First-principles data

compound  space group  functional  volume [Å³ per atom]  measured
CaBa₂SeO₆  Fm3̄m, cubic  SevenNet-l3i5 (machine-learned potential)  14.3  -
Sc5GeS4  I4/m  PET-OMat-S (machine-learned potential)  18.5  -
AlInB8P6Sb4  Pm  r2SCAN+rVV10  16.3  -
CaHe2ZrF6  Fm-3m  DFT-PBEsol  15.5  -
Pt2AgS3  P-3m1  DFT-HSE06  19.0  -
CuO  P42/mmc  DFT-r2SCAN  10.7  CuO (C2/c): volume = 10.13 Å³/atom (diffraction)
In4GaAs4Sb  I-4m2  DFT-PBEsol  28.3  -
ZnSrAsF  P4/nmm, tetragonal  DFT-HSE06  19.4  -
AlGa₂ScN₄  Ama2, orthorhombic  MACE-MPA-0 (machine-learned potential)  12.0  -
Pd5S  P-1  DFT-PBEsol  14.4  -
Bi₄Sb₂Se₉  P1̄, triclinic  HSE06+D3  28.6  -
Ba3Pb2Nb4O15  P3m1  DFT-HSE06  14.0  -
PdCo₆  R3̄m, rhombohedral  PET-OMat-S (machine-learned potential)  11.6  -
Sc₃As₂Se  C2/c, monoclinic  PET-OMat-S (machine-learned potential)  20.6  -
Ag3Sn  P63/mmc  MACE-MPA-0 (machine-learned potential)  19.5  Ag3Sn (Pmmn): volume = 18.49 Å³/atom (diffraction)
Co2Pt2Ni3  C2/m  EAM (force field)  11.8  -
CaTa2Ru3  P4/mmm  DFT-PBEsol  16.8  -
Ti2MnCo6As6  R-3  DFT-r2SCAN  14.7  -
1T'-WTe₂  P2₁/m, monoclinic  rVV10  27.1  -
Al₂NiTb  Cmcm, orthorhombic  DFT-r2SCAN  17.7  -
NiPd2Tl  P4/mmm  SOGGA  15.0  -
ZrHfO  P2/m, monoclinic  MACE-MPA-0 (machine-learned potential)  15.8  -
Zn₂Au₂LaMg  C2/m, monoclinic  SevenNet-l3i5 (machine-learned potential)  21.1  -
NiSr₂F₆  P3̄m1, trigonal  PET-OMat-S (machine-learned potential)  13.2  -